According to mBEEF, Zn₃SnTe₄ (I4̄2m, No. 121) (remark: doubtful: it includes the strain energy of another functional's geometry) has an enthalpy of formation of -0.3 eV atom⁻¹.
According to DFT (r2SCAN), KHfO₃ (C2/m, No. 12) has an enthalpy of formation of -2.8 eV atom⁻¹.
At the MS1 level, CaCuF₆ (R3̄, No. 148) shows a net magnetic moment μ of 0.1 μB per atom.
At the DFT (r2SCAN) level, Cd₂Sc₃InO₈ (R3̄m, No. 166) shows a cell volume per atom of 13 Å^3/atom.
At the DFT (r2SCAN) level, CuAgAl₁₀ (C2/m, No. 12) shows an electronic density of states near the Fermi level (within about 0.4 eV) of 0.364 states/eV per atom, a maximum zone-centre vibrational frequency of the computational cell of 339.1 cm^-1 and a ΔE_mix vs. P3̄m1 AgAl₅ and P3̄m1 CuAl₅ of 7.533 meV per atom.
At the PET-OMat-S (machine-learned potential) level, TiIrPtAu (Pmmm, No. 47) (remark: without LO-TO splitting) shows a highest Γ-point phonon frequency of 189 cm^-1.
At the MS2 level, CuPt-ordered GaAlAs₂ shows a calculated min. direct gap of 1.291 eV.
According to hybrid DFT (HSE06), K₂HfTeO₆ (Fm3̄m, No. 225) (+2.4% uniaxial strain along [001], other dimensions held) has a calculated band-gap energy of 4.1 eV.
According to r²SCAN+SOC, TaRh2 (Cmcm) has an electronic density of states near the Fermi level (within about 0.2 eV) of 0.653 states/eV per atom.
At the MS-B86bl level, Ta₃W (Cmcm, No. 63) shows a cell volume per atom of 17 Å^3/atom.
According to hybrid DFT (HSE06), tetragonal perovskite strontium hafnate (+3% biaxial strain in the (100) plane) has a calculated band-gap energy of 5.3 eV. In the lab, unstrained SrHfO3 (cubic perovskite, Pm-3m) shows a band gap of 6.1 eV.
According to DFT (r2SCAN), Hf₃TiSn₈ (P422, No. 89) has an enthalpy of formation of -0.1 eV atom⁻¹.
According to MS-B86bl, MoCu2 (P4/mmm) (remark: doubtful) has an average vF of 4.693 10⁵ m/s.
According to DFT-PBEsol, Cu₃AuZn₄ (P4/mmm, No. 123) (on the lattice of Pt3AuZn4) has an electronic density of states near the Fermi level (within about 0.2 eV) of 0.281 states/eV per atom.
At the DFT-PBEsol level, lithium peroxide (P4₂/mnm, No. 136) (+1.6% uniaxial strain along [100]) shows a calculated band-gap energy of 3.2 eV. As measured, unstrained LiO (P63/mmc) has an optical gap of 3.0 eV (powder, 295 K, UV/Vis diffuse reflectance).
At the BEEF-vdW level, Co8SnGe (C2/m) shows an enthalpy of formation of 0.2 eV atom⁻¹.
According to SG4, BaMgRh₂N₂ (P4/mmm, No. 123) has a cell volume per atom of 18 Å^3/atom.
At the PBEsol+D3(BJ) level, Be₂CuGaSe₄ (I4̄2m, No. 121) shows an orientationally averaged effective hole mass (harmonic average) of 0.338 mₑ, a Hill shear modulus of 39.79 GPa, an aggregate Young's modulus Y (VRH) of 102.7 GPa, a C11 of 115.7 GPa and a C12 of 62.45 GPa.
At the DFT (r2SCAN) level, ZrIn2Al (I4/mmm) (on the lattice of ZrIn2Ga) shows an average nearest-neighbour interatomic distance of 2.904 angstrom and an average of the 12 shortest interatomic distances from the Al site of 3.097 angstrom.
At the hybrid DFT (HSE06) level, W₃Mo₆Mn₂Cr (Imm2, No. 44) shows a calculated band-gap energy of 0.0 eV.
According to WC, GeSi2 (P-3m1) (-1.5% biaxial strain in the (0001) plane) has a cell volume per atom of 20 Å^3/atom.
According to SevenNet-l3i5 (machine-learned potential), La₂PtPdP₂ (P6̄m2, No. 187) has a bulk modulus B0 of 108 GPa.
According to GW (G0W0@r²SCAN), gallium selenide (P6₃/mmc, No. 194) (on the lattice of GaS) has a calculated band-gap energy of 1.9 eV. In experiments on unstrained GaSe (P63/mmc), the band gap is 2.0 eV.
According to hybrid DFT (HSE06), PdAuIn4 (P4/mmm) (remark: doubtful: it includes the strain energy of another functional's geometry) has an enthalpy of formation of -0.4 eV atom⁻¹.